Simulation summary

trigonal Cu2SSe (space group P3m1), under uniaxial strain of -0.5% in the [11-20] direction
functional: rev-vdW-DF2
volume: 18.4 Å^3/atom

wurtzite AlSb (space group P63mc), -0.75% uniaxial strain along [0001]
functional: revPBE+D3(BJ)
volume: 28.3 Å^3/atom
experiment: unstrained AlSb (F-43m): volume = 28.86 Å³/atom (diffraction)

full-Heusler LiPd2Ge
functional: DFT (PBEsol)
volume: 13.4 Å^3/atom

tetragonal Ba4CaSn5O15 (space group P4/mmm)
functional: MACE-MPA-0 (machine-learned potential)
volume: 14.4 Å^3/atom

tetragonal CaSrTi2O6 (space group P4/mmm)
functional: r2SCAN meta-GGA
volume: 11.7 Å^3/atom

rhombohedral Ga2NSb (space group R3m)
functional: r2SCAN meta-GGA
volume: 19.2 Å^3/atom

cubic RbO4I (space group F-43m), at 6 gigapascals
functional: AM05
volume: 19.4 Å^3/atom
experiment: RbO4I (I41/a) at ambient pressure: volume = 19.04 Å³/atom (diffraction)

Ge7Si (space group Pmm2)
functional: DFT-LDA
volume: 21.5 Å^3/atom

trigonal C13Si3 (space group P3m1)
functional: MACE-MPA-0 (machine-learned potential)
volume: 7.4 Å^3/atom

trigonal Ga2InP3 (space group P3m1), -1.5% biaxial strain parallel to (0001)
functional: GFN1-xTB (tight binding)
volume: 23.0 Å^3/atom

tetragonal ZrTiN2 (space group P4/mmm), under uniaxial strain of -0.5% in the [001] direction
functional: MACE-MPA-0 (machine-learned potential)
volume: 11.1 Å^3/atom

Li2WO4 (space group Fd-3m), +1.2% biaxial strain in the (001) plane
functional: DFT (PBEsol)
volume: 10.9 Å^3/atom
experiment: unstrained Li2WO4 (C2/c): volume = 10.36 Å³/atom (diffraction)

monoclinic NaLi3C2O6 (space group C2/m), at 8 gigapascals
functional: SevenNet-l3i5 (machine-learned potential)
volume: 8.8 Å^3/atom

trigonal RuRhCo2 (space group P3m1), -0.75% biaxial strain parallel to (0001)
functional: DFT (PBEsol)
volume: 12.0 Å^3/atom

monoclinic WSiC2 (space group Cm), under uniaxial strain of +1% in the [100] direction
functional: r2SCAN meta-GGA
volume: 11.7 Å^3/atom

In6Se7 (space group P21/m)
functional: DFT (PBE)
volume: 27.2 Å^3/atom
experiment: In6Se7 (P21): volume = 25.55 Å³/atom (diffraction)